Calculated properties

Crystal & Space group & System & Method & Remark & Result & lab value \\
\hline
B$_5$N$_2$Sb$_2$As & Cm & - & HSE06 & - & ΔE$_f$ 0.38 eV atom⁻¹ & - \\
Ca$_2$CdIBr$_5$ & Cm & uniaxial strain ∥ [010]: -1.2% & rVV10 & without LO-TO splitting & top zone-centre optical mode 230 cm⁻¹ & - \\
AuRhO$_2$ & R$\bar{3}$m & - & LDA & - & elastic constant C$_{13}$ 177.5 GPa; elastic constant C$_{33}$ 397.7 GPa; elastic constant C$_{44}$ 32.59 GPa; ν$_H$ 0.387; aggregate compressional wave velocity V$_P$ 4.947 km/s; polycrystalline shear wave velocity 2.127 km/s & - \\
Ba$_3$Mg$_5$Ge$_4$ & P$\bar{4}$3m & - & r²SCAN & doubtful: the cell and its end members may not have kept one structure & formation energy referenced to the Fm$\bar{3}$m phases of Mg$_2$Ge and Ba$_2$Ge 133.6 meV per atom & - \\
PdAl$_4$Si & R$\bar{3}$m & - & PBEsol & - & volume 17.4 Å3/atom & - \\
SnPbGe3Si3 & Pm & +1.6% biaxial strain in the (001) plane, other dimensions held & PBEsol & without LO-TO splitting & top zone-centre optical mode 338 cm⁻¹ & - \\
TiAu$_2$ & I4/mmm & - & HSE06 & - & min. optical phonon freq. at Γ (imag. as negative) 111.2 cm⁻¹ & - \\
ordered Cs$_{0.5}$Rb$_{0.5}$Br & R$\bar{3}$m & at a pressure of 3 GPa & SG4 & without LO-TO splitting & top zone-centre optical mode 110 cm⁻¹ & - \\
MoIrGe & Imma & - & MACE-MPA-0 (machine-learned potential) & - & min. optical phonon freq. at Γ (imag. as negative) 28.11 cm⁻¹ & - \\
AuCrO2 & R-3m & on the lattice of AuNiO2 & PBEsol & - & maximum spin magnetic moment on a single atom 2.474 μB & - \\
Mg$_2$Ge$_2$PSb$_3$ & C2 & - & r²SCAN & - & hole effective mass m$_h$* harmonically averaged over directions 0.168 m0; highest Γ-point phonon frequency of the simulation cell 349.6 cm⁻¹ & - \\
TiMoCN & P$\bar{6}$ & - & MACE-MPA-0 (machine-learned potential) & - & volume 10.8 Å3/atom & - \\
NaCaLaBr$_6$ & P3 & - & PBEsol & - & min. optical phonon freq. at Γ (imag. as negative) 46.73 cm⁻¹; orientationally averaged electronic relative permittivity ε$_r$,∞ 4.283; orientationally averaged refractive index in the long-wavelength limit 2.070; extraordinary minus ordinary refractive index 0.046 & - \\
Zn$_2$LaInSi & I4mm & constrained to the Mg$_2$LaInSi lattice & r²SCAN & - & average nearest-neighbor distance ⟨d$_{NN}$⟩ 2.843 Å; mean distance d$_{avg}$ of the 8 nearest atoms from the Zn site 2.945 Å & - \\
W$_2$IrCo & I4/mmm & - & MS-B86bl & - & ΔE$_f$ -0.12 eV atom⁻¹ & - \\
Ti6CdCu2 & Fmmm & - & PBEsol & - & polycrystalline shear wave velocity 2.654 km/s; Debye temperature from elastic constants 353.9 K & - \\
VFeCoGa & F$\bar{4}$3m & -0.8% (001) biaxial strain & r²SCAN & - & volumetric mass density 8.463 g/cc; average nearest-neighbor distance ⟨d$_{NN}$⟩ 2.467 Å; shortest Ga–X distance (X in the first shell) 2.467 Å; d$_{max}$ from Ga to its first coordination shell 2.467 Å; strain component in the direction normal to (001) 1.071 % & - \\
FePd$_2$Rh & I$\bar{4}$m2 & at a pressure of 4 GPa & r²SCAN & - & min. optical phonon freq. at Γ (imag. as negative) 137.8 cm⁻¹ & - \\
Ta$_5$Cu & Cmmm & - & LDA & - & near-Fermi-level density of states (DOS, window half-width ≈ 0.2 eV) 1.075 states/eV per atom & - \\
cobalt monoboride (CoB) & Cmcm & - & PET-OMat-S (machine-learned potential) & without LO-TO splitting & top zone-centre optical mode 679 cm⁻¹ & - \\
WTaMo$_4$ & Cmmm & - & PBEsol & - & volume 15.7 Å3/atom & - \\
rock-salt gallium telluride & - & - & HSE06 & - & computed bandgap energy 0.00 eV & GaTe (C2/m): band gap 1.69 eV (298 K) \\
RbCuO & Cmcm & - & MACE-MPA-0 (machine-learned potential) & - & volume 24.3 Å3/atom & RbCuO (I4/m): volume 22.12 Å³/atom (diffraction) \\
Cu$_5$InTe & P4/mmm & - & MACE-MPA-0 (machine-learned potential) & - & elastic constant C$_{44}$ 27.29 GPa; ν$_H$ 0.364; aggregate compressional wave velocity V$_P$ 3.856 km/s; polycrystalline shear wave velocity 1.784 km/s; Debye temperature from elastic constants 236.0 K & - \\
diniobium carbide (Nb$_2$C) & P$\bar{3}$m1 & uniaxial strain ∥ [0001]: -1.2% & HSE06 & - & min. optical phonon freq. at Γ (imag. as negative) 171.4 cm⁻¹ & - \\
LiCuSc2Te4 & I-42m & - & LDA & - & m$_e$* 1.09 m0 & - \\
Na3TaSSe3 & R3m & - & PBEsol & - & Voigt–Reuss–Hill shear modulus 3.33 GPa; E$_{Hill}$ 8.75 GPa; elastic constant C$_{11}$ 11.80 GPa; elastic constant C$_{12}$ 4.36 GPa; elastic constant C$_{13}$ 7.09 GPa & - \\
SrCaAgAs & F$\bar{4}$3m & - & HSE06 & - & computed bandgap energy 0.16 eV & - \\
GaAl$_3$As$_3$Sb & P3m1 & - & LDA & - & computed min. direct gap 0.179 eV & - \\
Ba$_2$Ca$_4$Se$_5$S & C2 & - & SOGGA & - & volume 28.0 Å3/atom & - \\
Cd$_5$HgO$_6$ & C2/m & - & r²SCAN & doubtful & near-Fermi-level density of states (DOS, window half-width ≈ 0.4 eV) 0.244 states/eV per atom & - \\
SrMgSb & I4/mmm & at a pressure of 4 GPa & SevenNet-0+D3(BJ) (machine-learned potential) & - & volume 26.7 Å3/atom & - \\